tetragonal PdLi<sub>2</sub>NaH<sub>3</sub> (P4/mmm, no. 123) | GGA-PBEsol | cell volume per atom: 10.8 Å³ per atom
orthorhombic HgSrGeSe<sub>4</sub> (Ama2, no. 40) | HSE | calculated band gap: 2.06 eV [measured: optical gap = 2.42 eV (at an unstated temperature)]
monoclinic Cu<sub>4</sub>SBr<sub>2</sub> (P2<sub>1</sub>, no. 4) | r²SCAN+D4, averaged at 300 K | average hole effective mass: 2.77 m₀
monoclinic BaN<sub>3</sub>Cl (P2<sub>1</sub>/m, no. 11) | HSE | calculated band gap: 5.34 eV